First-principles data

CoAl₄ (No. 166) | PW91 | electronic density of states near the Fermi level (within about 0.2 eV): 0.512 states/eV per atom | degree of spin polarisation around E_F: -16.55 % | largest atomic spin magnetic moment: 0.615 μB
3R-MoS2 (R3m), sheet, 2 layers | PBE+D3(BJ) | cleavage energy: 0.5 J m⁻²
TaNbO₅ (No. 25), neutral Nb antisite on the Ta site (Nb_Ta) (5-fold site), calculated in a cell of 28 atoms | PBE | theoretical widest gap in the density of states around E_F: 1.617 eV | theoretical energy gap between occupied and unoccupied states: 1.617 eV
2H-WS₂, sheet, thickness of 4 layers | LDA | VBM depth below vacuum: 5.3 eV; vs measured: WS2 (R3m): ionisation energy = 5.74 eV (film, 1 layer)